r2SCAN meta-GGA gives tetragonal BaTaNO₂ (P4/mmm, tetragonal) a volume of 13.8 Å³/atom. MS2 predicts that rhombohedral V₂MnCoAs₂ (R3m, rhombohedral) has a calculated smallest direct gap of 0.585 eV. PBE+D3(BJ) gives InGaN2 (P-4m2) a volume of 13.5 Å³/atom. GGA-PBEsol predicts that orthorhombic LuVIn (Fmm2, orthorhombic) ((010) in-plane biaxial strain of +1.5%, no out-of-plane cell relaxation) has a calculated band gap of 0.00 eV. GGA-PBE predicts that tetragonal Li₆ZnO₄ (P4₂/nmc, tetragonal) (biaxially strained by +1.5% in the (001) plane) has a lowest optical phonon at the zone centre (negative if imaginary) of 131.4 cm⁻¹. HSE06@PBE gives hexagonal SiO₂ (P6₃22, hexagonal) a calculated band gap of 7.31 eV. Measurements on SiO2 (phase not stated) find a band gap of 9.0 eV (300 K). GGA-PBEsol predicts that macedonite (PbTiO₃) (remark: without LO-TO splitting) has a top optical phonon of 653 cm-1. Measurements on PbTiO3 (P4mm) find a highest zone-centre phonon of 626.8 cm⁻¹ (tetragonal perovskite, ceramic, 300 K, unpolarised Raman). PET-OMat-S (machine-learned potential) predicts that Hf2MoMnAl2 (Amm2) has a lowest optical phonon at the zone centre (negative if imaginary) of 73.07 cm⁻¹. GGA-PBE predicts that B11 TiAg (biaxially strained by +0.75% in the (001) plane) has a volume of 17.6 Å³/atom. Experimentally, unstrained TiAg (P4/mmm) has a volume of 17.17 Å³/atom (diffraction). PET-MAD-S 1.6+D3(BJ) (machine-learned potential) predicts that trigonal Mg₃SSe₂ (P3m1, trigonal) has a volume of 24.7 Å³/atom. GGA-PBEsol predicts that trigonal TiSiC₂ (P3m1, trigonal) (biaxially strained by -0.8% in the (0001) plane) has a lattice constant a of 3.178 Å, a lattice constant c of 20.94 Å, a density of 3.626 g/cm³, a mean distance to the nearest neighbour of 1.916 Å, a shortest distance from Ti to its first shell of neighbours of 1.964 Å and a longest distance from Ti to its first shell of neighbours of 2.092 Å. GGA-PBE gives SnCd2Se3 (I4/mmm) a density of 6.462 g/cm³, a mean distance to the nearest neighbour of 2.854 Å, a lattice constant a of 4.141 Å, a lattice constant c of 17.40 Å and a mean distance from the Se site to its 6 nearest neighbours of 2.919 Å. GGA-PBE gives rutile HfO₂ a calculated smallest direct gap of 3.804 eV. In the lab, HfO2 (monoclinic, P21/c) shows a smallest direct gap of 5.61 eV (powder, 300 K, diffuse reflectance). DFT-LDA predicts that tetragonal CsZn₂Al₂ (I4/mmm, tetragonal) has a volume of 23.2 Å³/atom. r2SCAN+rVV10 predicts that hexagonal Ba₃FeN₃ (P6₃/m, hexagonal) has a net moment of 0.00 μB/atom. DFT-LDA gives tetragonal AgCuAl₄ (I422, tetragonal) a density of 4.983 g/cm³, a mean distance to the nearest neighbour of 2.583 Å, a lattice constant a of 6.106 Å, a lattice constant c of 4.993 Å and a mean distance from the Ag site to its 10 nearest neighbours of 2.601 Å.